RhTe<sub>6</sub>Br<sub>3</sub> [#167], Se substitutional on Br, 1 out of 12
functional: r²SCAN+D3(BJ)
net spin moment of the cell: 1 μB
largest spin moment on one atom: 0.156 μB

Rb₂RuCl₄Br₂ [No. 139]
functional: PBEsol+SOC
magnetic moment: 0.22 μB/atom

SnSTe [#26]
functional: rev-vdW-DF2
formation energy: -0.27 eV/atom

CsH [#187]
functional: MGGAC
computed widest gap near the Fermi level: 3.646 eV
computed gap between filled and empty levels: 3.646 eV
lab value: CsH (Fm-3m): band gap 4.4 eV (at zero pressure)

CdS(010) surface [#59], slab thickness = 12.7 Å
functional: LDA
computed smallest direct gap: 1.334 eV
lab value: bulk CdS (greenockite, P63mc): band gap 2.4 eV

Ta<sub>6</sub>W<sub>6</sub>S<sub>12</sub>SbTe<sub>11</sub> [#157]
functional: HISS
density of states within about 0.4 eV of the Fermi level: 0.390 states/eV per atom

MnRhNiAl(110) surface [#216], slab thickness = 8.3 Å
functional: PBEsol
density of states within about 0.2 eV of the Fermi level: 0.538 states/eV per atom
spin polarisation near the Fermi level: -10.09 %
largest spin moment on one atom: 3.736 μB

Mn3Ni [P63/mmc], (10-10) surface, 12.8 Å film
functional: LDA
remark: doubtful: it includes the strain energy of another functional's geometry
surface energy: 3.60 J/m2

CaV2O5 [P21/m], Pb substituting for V, 1 in 8
functional: HSE06
lattice constant a: 5.133 Å
lattice constant b: 3.621 Å
lattice constant c: 11.36 Å
mean distance from the doped site to its nearest neighbour: 2.175 Å
change in volume per atom: 4.153 %

Nb5TiC6 [C2/m]
functional: PBEsol
formation energy: -0.70 eV/atom

PdAu<sub>2</sub>Zn<sub>6</sub>(100) surface [#12], slab thickness = 16.7 Å
functional: HSE06
computed band gap: 0.00 eV

Ga<sub>2</sub>Te<sub>4</sub>S [#12]
functional: HSE06+D3(BJ)
remark: doubtful: it includes the strain energy of another functional's geometry
energy of mixing from Ga2Te5 and Ga2S5 in the C2/m structure: 127.3 meV/atom

RbKSc<sub>2</sub>S<sub>4</sub> [#187], neutral S vacancy (site 1 of 2), supercell of 32 atoms
functional: AM05
computed widest gap near the Fermi level: 1.430 eV
computed gap between filled and empty levels: 0.000 eV

AuPS<sub>2</sub> [#6], nanosheet, 1-layer-thick film
functional: HSEsol
remark: doubtful
ionization potential: 5.36 eV

Co9AgCu2 [C2/m]
functional: r²SCAN+rVV10
density of states within about 0.4 eV of the Fermi level: 0.788 states/eV per atom
spin polarisation near the Fermi level: -66.40 %
largest spin moment on one atom: 2.014 μB

MgZn<sub>7</sub>O<sub>8</sub> [#119], Cu substitutional on Zn (site 2 of 2), 1 out of 14
functional: GAM
reflectance at 589 nm: 12.96 %
refractive index at 589 nm: 2.035
extinction coefficient at 589 nm: 0.375
refractive index at 193 nm: 1.946
extinction coefficient at 193 nm: 0.596

IrIn3 [Cmcm], (001) surface, 8.7 Å film
functional: PET-OMAD-S (machine-learned potential)
surface energy: 0.97 J/m2

SrLaAg10 [Pmmm]
functional: PBEsol
density of states within about 0.4 eV of the Fermi level: 0.497 states/eV per atom

La<sub>2</sub>Ag<sub>3</sub>CuSn<sub>4</sub> [#115], neutral Sn vacancy (site 2 of 3), 30-atom supercell, elemental reference states
functional: HSE06
remark: doubtful: it includes the strain energy of another functional's geometry
formation energy: 0.67 eV

GaB<sub>3</sub>N<sub>3</sub>P [#156], S substitutional on N (next to 1 B), 8.33% S doping
functional: HSE06
computed widest gap near the Fermi level: 1.016 eV
computed gap between filled and empty levels: 0.000 eV

Al₃As₅GaIn [Cm, no. 8], (010) surface, film 4.1 angstroms in thickness
functional: PBEsol
ionization potential: 5.46 eV

Y2Cu4AlGe3 [C222], Sb substituting for Ge (5-fold site), 1 in 9
functional: PBEsol
substitution energy: 0.31 eV

MgMnC<sub>2</sub>O<sub>6</sub> [#148]
functional: B3LYP
computed widest gap near the Fermi level: 5.380 eV
computed gap between filled and empty levels: 5.380 eV
largest spin moment on one atom: 4.592 μB

Ga<sub>7</sub>Te<sub>10</sub> [#155]
functional: LDA
remark: doubtful: it includes the strain energy of another functional's geometry
formation energy: -0.26 eV/atom
lab value: formation enthalpy -958 kJ/mol (relying on a tabulated enthalpy of Ga₂Te₃, at 298 K, by the electromotive force method)